Simulation summary

We ran r²SCAN on thorium(IV) phosphide (I-43d, #220) and found that its mean atomic volume is 23.3 Å3/atom. Measurements on it find a volume of 22.85 Å³/atom (diffraction).